Computed values

## PbAu2S2 (C2/c)
r2SCAN+rVV10 results
theoretical band gap: 1.2 eV

## GdMgN2 (R-3m)
DFT-PBE results
volume: 13 Å³ per atom

## As4O9 (R-3m)
r2SCANh results
theoretical band gap: 4.2 eV

## Ca3CuO2F4 (P4/mmm)
DFT-r2SCAN results
largest atomic moment: 0.48 μB
magnetisation: 0.00 T
lead of parallel spins over the best other order: -42 meV per magnetic atom

## Pb2SnF6 (Fmm2)
DFT-r2SCAN results
density: 6.85 g/cm³
cohesive energy: 4.05 eV/atom

## KPt4B4 (I4/m)
DFT-PBE results
theoretical band gap: 0.0 eV

## ScZrNi (Fmmm)
DFT-PBE results
net moment: 0.0 μB per atom

## Cs2Ag2SnTe4 (P42/mcm)
DFT-PBE results
energy of formation: -0.5 eV per atom

## Li2CaTe2 (P-3m1)
DFT-HSE06 results
theoretical least direct gap: 3.92 eV

## U3IrPt2Sn3 (P-6)
DFT-PBE results
theoretical band gap: 0.0 eV

## chromium(II,III) fluoride (C2/c)
DFT-r2SCAN results
largest atomic moment: 3.03 μB
magnetisation: 0.00 T
lead of parallel spins over the best other order: -11.7 meV per magnetic atom
experiment: ordered moment 2.66 μB (for Cr, 2 K, neutron powder diffraction)

## Ba2CrAmO6 (Fm-3m)
r2SCAN+U results
energy of formation: -2.9 eV per atom